First-principles data

With r2SCAN meta-GGA, we obtain for the (11-20) surface of InAlP2 (P3m1) (6.0 Å film) a γ_surf of 0.80 J/m2. Calculations on a wurtzite AlP(11-20) slab (P63mc, #186) (7.8 Å thick layer) with DFT (PBE) yield a γ_surf of 0.81 J/m2. Calculations on an As-for-O substitution (next to 3 Cd and 1 Zn) in rhombohedral ordered Cd0.5Zn0.5O (R3m, #160) (on 1 of 14 sublattice sites) with DFT (PBE) yield a net spin magnetic moment per cell of 1.074 μB and a maximum atom-resolved spin moment of 0.291 μB. With HSE06@PBE, we obtain for an orthorhombic Ba3P4(010) slab (Fdd2, #43) (9.2 Å thick layer) a calculated minimum direct band gap of 1.219 eV. When bulk MgWO4 (wolframite, P2/c) is measured, the band gap is 4.06 eV (direct, optical absorption). Calculations on a wolframite-type MgWO4(010) slab (17.3 Å thick layer) with DFT (PBEsol) yield a calculated minimum direct band gap of 3.288 eV. With revTPSS, we obtain for a Ge-for-N substitution (site 2 of 5) in trigonal Ga6N5P (P3m1, #156) (on 1 of 15 sublattice sites) a mean density of states in a window of roughly ±0.4 eV centred on EF of 0.100 states/eV per atom. With HSE06 hybrid DFT, we obtain for a monoclinic GeSi2N4(001) slab (P21/m, #11) (13.6 Å thick layer) a calculated bandgap of 2.64 eV. Calculations on a tetragonal MgF2(110) slab (9.8 Å thick layer) with DFT (PBEsol) yield an IP of 8.77 eV. Calculations on the (11-20) surface of In2GaP3 (P3m1) (4.1 Å film) with HSE06@PBE yield a calculated minimum direct band gap of 2.709 eV. Calculations on a rock-salt ScSb(001) slab (5.9 Å thick layer) with DFT (PBEsol) (remark: doubtful) yield a mean density of states in a window of roughly ±0.2 eV centred on EF of 0.155 states/eV per atom. Calculations on SnSi2Ge3 (Cm) with DFT (PBE) yield a calculated maximum bandgap in the neighbourhood of the Fermi energy of 0.224 eV and a calculated E_gap (HOMO-LUMO) of 0.224 eV. With DFT (PBEsol), we obtain for the (010) surface of Fe3NiSi2 (Amm2) (3.9 Å film) a net magnetic moment μ of 0.97 Bohr magnetons per atom. With DFT (PBE), we obtain for cubic ordered Hf0.75Zr0.25PtGe (P-43m, #215) a me* of 1.01 mₑ. Calculations on a L12 Fe3Pt(111) slab (Pm-3m, #221) (8.5 Å thick layer) with WC (remark: doubtful: it includes the strain energy of another functional's geometry) yield a γ_surf of 2.23 J/m2. As measured, Zr2Ni (I4/mcm) has a volume of 18.32 Å³/atom (diffraction). With MACE-MPA-0 (machine-learned potential), we obtain for C16 Zr2Ni (I4/mcm) a cell volume per atom of 18.7 Å³ per atom. Calculations on monoclinic CdPbSnS3 (Pm, #6) with DFT (PBE) yield an energy relative to the composition-weighted average of Pb2SnS3 and Cd2SnS3 in their P21/m forms of 19.78 meV/atom.